{"formula": "Cu2In2SeS3", "sg": "C2", "xc": "HSE06", "energy of formation [eV per atom]": -0.62}
{"formula": "1T-TiLiS2", "case": "(10-11) slab", "xc": "r²SCAN+rVV10", "work function [eV]": 3.71}
{"formula": "Al2ZnGeN4", "sg": "I-42m", "xc": "r2SCAN", "bulk modulus [GPa]": 200}
{"formula": "CdGeN2", "sg": "Pna2_1", "xc": "Meep, on r²SCAN with the gap of HSE06", "efficiency of a flat lens's zone at 633 nm [%]": 55.9}
{"formula": "Mg4ZnSe5", "sg": "I-4", "xc": "r²SCAN+rVV10", "bulk modulus [GPa]": 54}
{"formula": "ScOs3B4", "sg": "Cmcm", "xc": "a learned potential, at 300 K with vibrations, on a structure that the potential relaxed and DFT didn't", "volume at 300 K with vibrations by a learned potential [Å³ per atom]": 10.67, "lab value": "volume 10.68 Å³/atom (diffraction)"}
{"formula": "HfSc4N4", "sg": "I4/m", "xc": "r2SCAN", "density [g/cm³]": 5.97, "energy above competing phases [meV/atom]": 56, "cohesive energy [eV/atom]": 6.53, "states at Fermi level [per eV per atom]": 0.26}
{"formula": "double perovskite WNiCa2O6", "xc": "r²SCAN+U", "density [g/cm³]": 6.05, "energy above competing phases [meV/atom]": -3}
{"formula": "Li2CoO2F", "sg": "P-3m1", "case": "(10-14) surface, no spin", "xc": "r²SCAN+U", "surface energy [J/m²]": 1.10}
{"formula": "ThLaN2", "sg": "R-3m", "xc": "r2SCAN", "density [g/cm³]": 9.24, "energy above competing phases [meV/atom]": -12, "cohesive energy [eV/atom]": 6.56, "states at Fermi level [per eV per atom]": 0.33}
{"formula": "calcite-type GaBO3", "sg": "R-3c", "xc": "r2SCAN", "lattice thermal conductivity along a at 300 K by the Boltzmann equation in r2SCAN [W/(m K)]": 16.91, "lattice thermal conductivity along b at 300 K by the Boltzmann equation in r2SCAN [W/(m K)]": 16.91, "lattice thermal conductivity along c at 300 K by the Boltzmann equation in r2SCAN [W/(m K)]": 17.49, "free path beyond which half of the heat is carried at 300 K by the Boltzmann equation in r2SCAN [nm]": 38.7, "mean lattice thermal conductivity with one isotope of each element at 300 K by the Boltzmann equation in r2SCAN [W/(m K)]": 17.44, "share of the heat-carrying phonons' scattering that is by four-phonon collisions at 300 K by the Boltzmann equation in r2SCAN [%]": 3.0}
{"formula": "RhCa3C4", "sg": "C2/m", "xc": "r²SCAN, for the best-conducting or the mean polarisation", "remark": "above a zero of ε1 at 0.99 eV that is too damped to count", "energy of the lowest plasmon for the best-conducting or the mean polarisation [eV]": 11.29}
{"formula": "MgCu2GeSe4", "sg": "Pmn2_1", "xc": "r2SCAN", "energy of formation [eV per atom]": -0.58}
{"formula": "NiNaIO6", "sg": "P312", "xc": "r²SCAN+U", "energy of formation [eV per atom]": -0.84}
{"formula": "MnDyGe", "sg": "Pnma", "xc": "r2SCAN", "remark": "4f moments left out", "largest atomic moment [μB]": 3.78, "magnetisation [T]": 0.00, "size of the spin polarisation at Fermi level [%]": 0.00, "lead of parallel spins over the best other order [meV per magnetic atom]": -80}
{"formula": "ZnSn(BO3)2", "sg": "R-3", "xc": "r²SCANh", "net moment [μB per atom]": 0.00}
{"formula": "La3AsO", "sg": "Pm-3m", "case": "(1 1 0) slab", "xc": "r²SCAN+rVV10", "remark": "perhaps lowered by a distortion", "surface energy [J/m²]": 0.79}
{"formula": "W2Sr2N5", "sg": "C2/m", "xc": "r²SCAN with the gap of HSE06, with independent particles", "film's extinction coefficient k at 365 nm": 0.58, "film's refractive index n at 365 nm": 2.75}
{"formula": "TiTbO3F", "sg": "C2/m", "xc": "r2SCAN", "remark": "4f moments left out", "net moment [μB per atom]": 0.00}
{"formula": "Sc5As2", "sg": "C2/c", "case": "(1 1 -3) slab", "xc": "r2SCAN", "work function [eV]": 3.38}
{"formula": "Cu2Ca3O5", "sg": "Immm", "xc": "r²SCAN+U", "largest atomic moment [μB]": 0.55, "magnetisation [T]": 0.00, "lead of parallel spins over the best other order [meV per magnetic atom]": -155}
{"formula": "ZrHfO", "sg": "P2_1/c", "xc": "r2SCAN", "volume [Å³ per atom]": 15.6}
{"formula": "Ti2CaSrGe2O10", "sg": "P2_1", "xc": "AMSET without the carriers' screening of phonons (r²SCAN's bands fitted to HSE06's, with spin-orbit coupling)", "share of polar phonons in the pure crystal's scattering of holes at 900 K [%]": 98, "ratio of the best axis's peak power factor with holes at 900 K by AMSET to the worst axis's at that doping": 5.5, "peak power factor with holes at 900 K by AMSET along the best axis [μW/(cm K²)]": 2.4, "conductivity with 10¹⁹ holes per cm³ at 900 K by AMSET [S/cm]": 0.00, "mobility with 10¹⁹ holes per cm³ at 900 K by AMSET [cm²/(V s)]": 0.0}
{"formula": "Ga3AlP4", "sg": "P-43m", "xc": "r²SCAN+rVV10 with the gap of HSE06, with independent particles", "film's extinction coefficient k at 193 nm": 3.01, "film's refractive index n at 193 nm": 2.12}